First-principles data

| Formula | Symmetry | Case | Theory | Remark | Result | lab value |
|---|---|---|---|---|---|---|
| rutile TiO2 | P42/mnm | +2% uniaxial strain parallel to [100] | r²SCAN | - | theoretical band gap E_g 2.42 eV | unstrained TiO2 (rutile, P42/mnm): band gap = 3.0 eV (bulk) |
| Cd2CrO4 | Fmmm | - | PBEsol | not the ground state; doubtful | N(E) within ~0.4 eV of E_F 0.406 states/eV per atom | - |
| Ti6Ni16Ge7 | Fm-3m | under biaxial strain of +3.6% in the (110) plane | LDA | - | N(E) within ~0.4 eV of E_F 0.749 states/eV per atom | - |
| Pt3IrGe2Si2 | Pm | under biaxial strain of +1.5% in the (010) plane | PET-MAD-S 1.6 (machine-learned potential) | - | V/N 15.7 A^3/atom | - |
| Bi2S3 | - | nanosheet, uniaxially strained by +1.5% along a shortest lattice vector | LDA | - | electron band mass 0.14 m_e | - |
| ordered Zr0.5Ti0.5Ge | Amm2 | +2% biaxial strain in (001), no Poisson relaxation | PET-MAD-S 1.6 (machine-learned potential) | - | strain energy 12.48 meV per atom; average in-plane stress (σ_xx + σ_yy)/2 (tensile > 0) 5.451 GPa | - |
| ordered W0.5Mo0.5Ni | Pmm2 | - | LAK | - | N(E) within ~0.2 eV of E_F 0.756 states/eV per atom | - |
| NbW2MoS8 | P3m1 | -2% biaxial strain in the (0001) plane | LDA | - | N(E) within ~0.4 eV of E_F 0.190 states/eV per atom | - |
| cubic Ba2BiTaO6 | - | +1% uniaxial strain parallel to [001] | HSE06@PBE | - | theoretical direct gap E_g,dir 3.856 eV | Ba2BiTaO6 (R-3): band gap = 3.2 eV (film, 40 nm, optical absorption) |
| Co2PBr | P-6m2 | -1% biaxial strain in the (0001) plane | MACE-MPA-0 (machine-learned potential) | without LO-TO splitting | highest phonon wavenumber at q = 0 (without LO–TO splitting) 270 cm-1 | - |
| wurtzite BP | P63mc | +1% biaxial strain in the (0001) plane | PET-OMat-S+D3(BJ) (machine-learned potential) | - | strain energy 3.233 meV per atom; average in-plane stress (σ_xx + σ_yy)/2 (tensile > 0) 4.438 GPa | - |
| LiScF4 | R-3m | - | SevenNet-l3i5 (machine-learned potential) | - | isotropic shear modulus μ (Hill approximation) 29.08 GPa; E_VRH 75.39 GPa; single-crystal elastic constant C11 138.5 GPa; single-crystal elastic constant C12 51.00 GPa; single-crystal elastic constant C13 32.73 GPa; single-crystal elastic constant C33 76.19 GPa | - |